HfZr3Se8 (space group P-3m1, trigonal), +1.6% biaxial strain parallel to (0001), zero out-of-plane strain by PBE+D3(BJ) -> strain-induced change in total energy 5.222 meV atom⁻¹, mean in-plane stress (negative in compression) 2.079 GPa
In4Te2SeS, sheet by PBE0@PBE (remark: doubtful) -> CBM depth below vacuum 3.58 eV
rock-salt RbH (space group Fm-3m, cubic), -3% (001) biaxial strain by GW (G0W0 from PBE) -> computed smallest valence-to-conduction band gap at the same k-point 5.199 eV; vs experimental value: unstrained RbH (Fm-3m): optical gap = 4.91 eV (at an unstated temperature, by optical transmission)
Fe4Co3Pt (space group P4/mmm) by RPBE -> electronic density of states near the Fermi level (within about 0.2 eV) 0.848 states/eV per atom, spin polarisation of the electronic states near the Fermi level -64.85 %, maximum site-projected spin moment 2.837 μB
RbKV2F8 (space group Pmmn, orthorhombic) by PBE+U -> V/N 15.8 Å³/atom
GeTi2O6 (space group C2, monoclinic) by DFT (PBE) -> volumetric mass density 2.673 g cm⁻³, mean nearest-neighbor separation 1.784 Å, lattice parameter a 9.521 Å, unit-cell parameter b 5.660 Å, lattice parameter c 6.098 Å, interaxial angle β in the conventional cell 91.45 degrees
L21 MnNi2Sn by r2SCAN+rVV10 -> V/N 13.5 Å³/atom; vs experimental value: volume = 13.91 Å³/atom (diffraction)
rock-salt AlAs (space group Fm-3m, cubic) by r2SCAN meta-GGA -> electronic density of states near the Fermi level (within about 0.2 eV) 0.350 states/eV per atom, average vF 7.336 10⁵ m/s
HfZr2SiO8 (space group Cmm2, orthorhombic) by PBE+U -> electron band mass 0.97 m0
In3Ga2P5 (space group R3m, rhombohedral), under uniaxial strain of +1.5% in the [11-20] direction by GFN1-xTB (tight binding) -> V/N 24.8 Å³/atom
Mg2CaCl6 (space group C2/m, monoclinic) by PBE+D3(BJ) -> electron band mass 0.62 m0
cubic perovskite SrTaO3 (space group Pm-3m, cubic) by DFT-LDA (remark: doubtful) -> electronic density of states near the Fermi level (within about 0.2 eV) 0.216 states/eV per atom
SiGe (space group R-3m, rhombohedral) by DFT (PBE) -> formation energy from the elements 0.02 eV atom⁻¹
InSb3S6, two-dimensional crystal by DFT (PBEsol) -> mean nearest-neighbor separation 2.621 Å, vertical height h between the lowest and highest atoms 6.355 Å, lattice parameter a 3.837 Å, unit-cell parameter b 6.710 Å, mean radius of the first coordination shell around the sulfur site 2.735 Å
Nb2CN (space group Imm2) by r2SCAN meta-GGA -> V/N 11.4 Å³/atom
BeCdNF (space group P3m1), at 5 GPa by MACE-MPA-0 (machine-learned potential) -> V/N 13.4 Å³/atom